crystal, space group, system, theory, volume per atom [Å³ per atom], measured
AlH3, "R-3c, No. 167", under 20 GPa, revPBE+D3(BJ), 5.9, "AlH3 (Pnnm) at ambient pressure: volume = 9.52 Å³/atom (293 K, diffraction)"